{"compound": "double perovskite Ba2NbO6Sc", "method": "HSE06", "computed band gap [eV]": 4.24}
{"compound": "wurtzite zinc telluride", "system": "(0001) in-plane biaxial strain of +2.4%", "method": "HSE06", "computed band gap [eV]": 2.07, "experiment": "ZnTe (P63mc): band gap = 2.3 eV (nanostructure, micro-photoluminescence of single nanowires at room temperature)"}
{"compound": "Ca3SSe2", "space_group": "P-3m1", "system": "external pressure of 2 GPa", "method": "DD-RSH-CAM", "computed band gap [eV]": 3.51}
{"compound": "AsCaMgSbSr", "space_group": "Cmc2_1", "method": "r2SCAN", "computed band gap [eV]": 1.32}
{"compound": "AlCd4InSi2Sr2", "space_group": "C2", "method": "r2SCAN", "computed band gap [eV]": 0.00}
{"compound": "CsNO3 (caesium nitrate)", "space_group": "R3m", "method": "HSE12s", "computed band gap [eV]": 5.78}
{"compound": "tetragonal iron hemiboride", "system": "external pressure of 4 GPa", "method": "v2-sregTM", "computed band gap [eV]": 0.00, "experiment": "Fe2B (I4/mcm) at ambient pressure: band gap = 0 eV (a metal, no gap)"}
{"compound": "ZnAl2Se4 (zinc aluminum selenide)", "space_group": "P-42m", "method": "LDA", "computed band gap [eV]": 1.84, "experiment": "ZnAl2Se4 (I-4): band gap = 3.52 eV (13 K, optical energy gap)"}
{"compound": "Si3Sn", "space_group": "Cm", "system": "(001) in-plane biaxial strain of -1.5%", "method": "PBEsol", "remark": "doubtful: the gap is so narrow that the bands may be crossed or inverted", "computed band gap [eV]": 0.11}
{"compound": "Al2Ga2Se5Te", "space_group": "P1", "method": "PBEsol", "computed band gap [eV]": 1.45}
{"compound": "CuTiY", "space_group": "P4/nmm", "system": "at the lattice parameters of YScCu", "method": "HSE06", "computed band gap [eV]": 0.00}
{"compound": "Cd2MgSc6Zn3", "space_group": "Cmmm", "method": "HSE06", "computed band gap [eV]": 0.00}
{"compound": "MgV2O6 (magnesium metavanadate)", "space_group": "C2/m", "system": "(001) in-plane biaxial strain of -1.6%", "method": "DD-r2SCANH", "remark": "doubtful: this method may have relaxed the cell to another structure than the given one", "computed band gap [eV]": 5.28}
{"compound": "KNa2Sb", "space_group": "R3m", "method": "r2SCAN50", "computed band gap [eV]": 2.38, "experiment": "KNa2Sb (cubic, Fm-3m): band gap = 1.0 eV (p-type photocathode)"}
{"compound": "Sr3InO", "space_group": "Pm-3m", "system": "+2% biaxial strain in the (001) plane", "method": "HSE03", "computed band gap [eV]": 0.00}
{"compound": "RbY2TlTe4", "space_group": "P-6m2", "method": "DD-r2SCANH", "computed band gap [eV]": 2.12}
{"compound": "Al2CuIr", "space_group": "P4/mmm", "method": "HSE06", "computed band gap [eV]": 0.00}
{"compound": "BaCa2S3", "space_group": "Immm", "method": "LDA", "computed band gap [eV]": 2.04}
{"compound": "InGa2AlAs4", "space_group": "Pmm2", "system": "-1.6% biaxial strain in the (001) plane", "method": "r2SCAN+D3(BJ)", "computed band gap [eV]": 1.10}
{"compound": "Mg4SSe2Te", "space_group": "P-4m2", "system": "-0.8% uniaxial deformation along [110]", "method": "HSE06", "computed band gap [eV]": 2.81}
{"compound": "Na2Ti2O5", "space_group": "C2/m", "method": "optB86b-vdW", "computed band gap [eV]": 3.16}
{"compound": "NaCuC2", "space_group": "P4/mmm", "system": "+1% uniaxial strain along [100], other dimensions held", "method": "r2SCAN", "computed band gap [eV]": 1.08}
{"compound": "YZn5Sb", "space_group": "P4/mmm", "method": "HSE06", "computed band gap [eV]": 0.00}
{"compound": "Ir5Ni", "space_group": "P4/mmm", "system": "(110) in-plane biaxial strain of -1%", "method": "HSE12", "computed band gap [eV]": 0.00}